Simulation summary

GePd2Y (Pnma, orthorhombic) was studied in r2SCAN meta-GGA, where its volume equals 18 Å3/atom.
AsFeNiO5 (P-1, triclinic) was studied in HSE06 hybrid DFT, where its volume equals 11 Å3/atom.
wakefieldite-(Nd) (neodymium vanadate) was studied in r2SCANh, where its volume equals 14 Å3/atom. As measured, it has a volume of 14.39 Å³/atom (diffraction).
GeMn3 (Pm-3n, cubic) was studied in r2SCAN meta-GGA, where its volume equals 14 Å3/atom.
AlGeTa4 (P4/mcc, tetragonal) was studied in DFT (PBE), where its volume equals 17 Å3/atom.
AlB4Li (P6/mmm, hexagonal) was studied in DFT (PBE), where its volume equals 9 Å3/atom.
Within r2SCAN+rVV10, NaBe2(BO3)Cl2 (R32) is found to have a volume of 15 Å3/atom.
Lu12Ni2Tl3 (I4/mmm, tetragonal) was studied in r2SCAN meta-GGA, where its volume equals 25 Å3/atom.
Within r2SCAN meta-GGA, Mn5NaO8 (Cm, monoclinic) is found to have a volume of 11 Å3/atom.
Within r2SCAN meta-GGA, BaO6Pa2 (P-3m1, trigonal) is found to have a volume of 15 Å3/atom.
Ge2Pd2Sr (I4/mmm, tetragonal) was studied in DFT (PBEsol), where its volume equals 19 Å3/atom.
HP-LaPdSn was studied in DFT (PBE), where its volume equals 24 Å3/atom.
Ge3As4O12 (R3) was studied in DFT (PBE), where its volume equals 26 Å3/atom.
LaRb2Se4U (P2/m, monoclinic) was studied in DFT (PBE), where its volume equals 33 Å3/atom.
MnO5W (P-1, triclinic) was studied in r2SCAN+U, where its volume equals 10 Å3/atom.
Within r2SCAN meta-GGA, Y6Al2As7 (R-3) is found to have a volume of 24 Å3/atom.